{"compound": "Mg3PtO5", "space_group": "Pmn21", "system": "no spin", "method": "r²SCAN", "V/N [Å^3/atom]": 9.9}
{"compound": "monoclinic silicon dioxide", "space_group": "C2/m", "experiment": "SiO2 (P3221): volume = 12.55 Å³/atom (diffraction)", "method": "r2SCAN+U+rVV10", "V/N [Å^3/atom]": 13.8}